First-principles data

Calculations on In2Cu in Fm-3m with PBE yield a ΔH_f of 0.1 eV atom⁻¹.
Calculations on Zn5SSe2Te2 in Imm2 with PBEsol yield a hole effective mass (harmonic mean over directions) of 0.213 m0.
With r2SCAN, we obtain for Mg2AgCd in Fm-3m (remark: without LO-TO splitting) a highest-frequency Γ mode without LO–TO splitting of 225 1/cm.
With PBE, we obtain for SrPbSn2O6 in I-42m a hole effective mass (harmonic mean over directions) of 1.292 m0.
Calculations on Cu2GaBS4 in I-4 with PBE yield a CBM effective mass of 0.23 m0.
Calculations on RhCo in Fd-3m with PBEsol yield a DOS within ~0.4 eV of E_F of 1.319 states/eV per atom, a spin polarisation near the Fermi level of -23.27 % and a maximum local spin moment of 1.802 μ_B.
With PET-OMat-S (machine-learned potential), we obtain for Co3NiSi4 in P21 a volume of 11 Å³ per atom.
Calculations on ScSi3 in Pm-3m with PBE yield a G_VRH of 44.17 GPa, an E_VRH of 114.6 GPa, an elastic constant C11 of 133.2 GPa, an elastic constant C12 of 74.84 GPa, an elastic constant C44 of 58.35 GPa and a ν_VRH of 0.297.
With PBEsol, we obtain for InGaSb2 in P3m1 (pressure: 6 GPa) a ΔV/V of -9.748 %.
Experiment gives RhSi (P21/c) a volume of 13.04 Å³/atom (diffraction). Calculations on B20 RhSi in P213 with MACE-MPA-0 (machine-learned potential) yield a volume of 13 Å³ per atom.
With vdW-DF2, we obtain for MgSnO2 in P3m1 (remark: doubtful: it includes the strain energy of another functional's geometry) a ΔH_f of -1.9 eV atom⁻¹.
Calculations on Au2In3Sb in R3m (-2.25% biaxial strain in the (0001) plane) with PBEsol yield a volume of 24 Å³ per atom.
Calculations on MnSi2 in I4/mcm with PBE yield a DOS within ~0.2 eV of E_F of 0.637 states/eV per atom.
With PBE, we obtain for TiYAl2O6 in P-3m1 a ΔH_f of -3.0 eV atom⁻¹.
Calculations on a two-dimensional (2D) nanosheet of Zr3S2Se4 (lattice fixed to that of Sn3S2Se4) with PBE (remark: doubtful) yield an E_vac − E_CBM of 5.1 eV.
With PBEsol, we obtain for PbGe in F-43m (remark: without LO-TO splitting) a highest-frequency Γ mode without LO–TO splitting of 173 1/cm.
Calculations on K5Cl4Br in R-3m with BLYP (remark: doubtful: it includes the strain energy of another functional's geometry) yield a ΔH_f of -2.0 eV atom⁻¹.
With PBE, we obtain for TiW in Cmmm (+3% strain applied along the [010] axis) a min. optical phonon freq. at Γ (imag. as negative) of 147.2 1/cm.
Calculations on Ti3Pb in P6_3/mmc with PBE yield a volume of 19 Å³ per atom.
Calculations on Ta2Si in I4/mcm with r2SCAN (remark: without LO-TO splitting) yield a highest-frequency Γ mode without LO–TO splitting of 437 1/cm.
With PBE+SOC, we obtain for Lu2AlAs3 in P-6m2 a DOS within ~0.2 eV of E_F of 0.184 states/eV per atom.
Calculations on In2Te5 in I4/m with revPBE yield a hole effective mass (harmonic mean over directions) of 0.481 m0.
Calculations on Ge2Al2O5 in P-3m1 with rVV10 yield a min. optical phonon freq. at Γ (imag. as negative) of -151.2 1/cm.
Calculations on Sn3GeSi2N8 in Pm (+2% strain applied along the [001] axis) with PBE (remark: doubtful) yield a hole effective mass (harmonic mean over directions) of 2.070 m0.
With LAK, we obtain for MoCrC2 in P6_3/mmc (remark: doubtful: the average over energy may be far from the value at the Fermi level itself, and can even change the other way) a DOS within ~0.2 eV of E_F of 0.291 states/eV per atom.
With vdW-DF-cx, we obtain for AuAg9InSn in Pm a ΔH_f of 0.0 eV atom⁻¹.
With PBEsol, we obtain for rock-salt CrN in Fm-3m (remark: not the ground state) a net magnetization of 0.9 μ_B/atom.
Calculations on SiO2 in C2 (-2% strain applied along the [010] axis) with PBEsol yield a maximum distance from O to its first-shell neighbors of 1.640 Å and a mean lateral strain ε_lat of 0.614 %.
With LDA, we obtain for Fe2Co2Ni in I4mm a spin polarisation near the Fermi level of 9.55 % and a maximum local spin moment of 1.742 μ_B.
As measured, SrTiO3 (perovskite, Pm-3m) has a smallest direct gap of 3.75 eV (ellipsometry). Calculations on SrTiO3 in P4mm with HSE06+D3(BJ) yield a calculated minimum direct band gap of 3.805 eV.
Calculations on CsCl-type RuSi in Pm-3m with r2SCAN yield a volume of 12 Å³ per atom.
Measurements on Au3In2 (P-3m1) find a = 4.537, c = 5.659 Å (X-ray diffraction). Calculations on Au3In2 in P-3m1 with PBE yield a unit-cell edge length a of 4.694 Å, a lattice parameter c of 5.760 Å, a crystallographic density D_x of 12.40 g/cm^3 and a nearest-neighbor distance averaged over all atoms of 2.833 Å.